At the rev-vdW-DF2 level, Sc2Bi2Se3 in R-3m, No. 166 shows an E_form of -0.56 eV per atom.
At the PBEsol level, Cd2ZnSeTe2 in P3m1 (+1.5% biaxial strain in the (0001) plane) shows a lattice constant a of 4.459 Å, a lattice parameter c of 10.67 Å, a density of 5.641 g/cm^3, a mean distance to the closest neighbouring atom of 2.650 Å, a shortest Zn–neighbor distance in the first coordination shell of 2.628 Å and a d_max from Zn to its first coordination shell of 2.690 Å.
According to SCAN, ZrGeO4 in P321 (at 0.5 GPa) has an electron band mass of 0.63 m0.
In the lab, unstrained FePS3 (monoclinic layered, C2/m) shows an ordered moment of 4.52 μB (single crystal, for Fe, 2 K, single-crystal neutron diffraction). At the HSE06 level, FePS3 in C2/m, No. 12 ((001) biaxial strain, ε = +2.4%) (remark: not the ground state) shows a calculated lowest direct band-gap energy E_dir of 2.714 eV and a largest local spin magnetic moment μ_spin of 3.537 Bohr magnetons.
Experiment gives GaAs (phase not stated) a bulk modulus of 78.4 GPa (single crystal, 77.4 K, from single-crystal elastic constants). According to PBEsol, wurtzite GaAs in P63mc has a bulk elastic modulus of 70 GPa.
According to r2SCAN, SnGeS3Se in P1, No. 1 ((001) biaxial strain, ε = +3%) has a volume per atom of 28.2 Å³ per atom.
At the HSE06 level, CuSe in P63mc, No. 186 shows a calculated band gap of 0.00 eV.
At the HSE06@PBE level, Ge3Si3N8 in Pm, No. 6 (-3% equibiaxial strain in (001), other strain components zero) shows a calculated band gap of 5.08 eV.
According to PBE, TiMn5Sn2 in Amm2 (remark: doubtful) has an E_form of 0.00 eV per atom.
At the PBEsol level, Mn2PtNi5 in Cmmm, No. 65 shows a net magnetization of 1.15 μB/atom.
At the PET-OMat-S+D3(BJ) (machine-learned potential) level, β-MgCl2 in P-3m1 (+0.5% biaxial strain in the (0001) plane) (remark: without LO-TO splitting) shows a highest-frequency Γ mode without LO–TO splitting of 343 1/cm.
When unstrained LiCdP (half-Heusler, F-43m) is measured, the band gap is 1.3 eV. According to PBE, LiCdP in F-43m (on the lattice of LiZnP) has a calculated band gap of 1.10 eV.
In the lab, Ni (Fm-3m) at ambient pressure shows an ordered moment of 0.62 μB (for Ni, neutron scattering). According to LDA, hcp Ni (at p = 4.5 GPa) has a density of states N(E) averaged over approximately EF ± 0.2 eV of 1.965 states/eV per atom, a ⟨vF⟩ of 2.006 10⁵ m/s, an electron spin polarization in an energy window around EF of -82.37 % and a largest local spin magnetic moment μ_spin of 0.596 Bohr magnetons.
According to optB88-vdW, ZrTe2 in P-3m1, No. 164 has a volume per atom of 30.8 Å³ per atom.
At the RPBE level, a two-dimensional crystal of AsSbSTe2 (both in-plane lattice constants changed by +1.6%) (remark: doubtful) shows an ionization potential of 5.66 eV.
At the PBE+rVV10L level, LaPdGa2 in Cmmm, No. 65 shows a density of states N(E) averaged over approximately EF ± 0.2 eV of 0.629 states/eV per atom.
According to PBE, BiTiO3 in R3m, No. 160 has an E_form of -1.98 eV per atom.
In experiments on unstrained Bi2Se3 (tetradymite, R-3m), the band gap is 0.27 eV (298 K). At the HSE06@PBE level, Bi2Se3 in Pnma, No. 62 ((010) biaxial strain, ε = -2.4%) shows a calculated band gap of 1.16 eV.
When MgF2 (P42/mnm) is measured, the band gap is 12.4 eV (reflectance). According to GW (G₀W₀@PBE), rutile MgF2 has a calculated band gap of 11.40 eV.
According to HSE06@PBE, a sheet of GeS (-0.75% biaxial strain in its plane) has a calculated lowest direct band-gap energy E_dir of 2.581 eV.
According to PBE, Pb2AlTaO6 in P4/mmm, No. 123 (remark: doubtful: it includes the strain energy of another functional's geometry) has an E_form of -2.16 eV per atom.
In the lab, unstrained Mn3Sn (P63/mmc) shows an ordered moment of 2.54 μB (single crystal, for Mn, single-crystal neutron diffraction at 300 K). According to PBE, Mn3Sn in I4/mmm (+3.6% biaxial strain in the (001) plane) has a density of states N(E) averaged over approximately EF ± 0.2 eV of 0.652 states/eV per atom, a ⟨vF⟩ of 2.624 10⁵ m/s, an electron spin polarization in an energy window around EF of -59.79 % and a largest local spin magnetic moment μ_spin of 3.119 Bohr magnetons.
According to PET-MAD-S 1.6 (machine-learned potential), MgZn2S2Se in Imm2, No. 44 (remark: without LO-TO splitting) has a highest-frequency Γ mode without LO–TO splitting of 370 1/cm.
According to PBE, Fe2PtNi9 in P4/mmm, No. 123 (ε_[100] = -1%, uniaxial) has a lattice parameter c of 10.75 Å, a density of 10.09 g/cm^3, a mean distance to the closest neighbouring atom of 2.489 Å, a shortest Pt–neighbor distance in the first coordination shell of 2.527 Å, a d_max from Pt to its first coordination shell of 2.608 Å and a mean strain normal to the load axis of 0.386 %.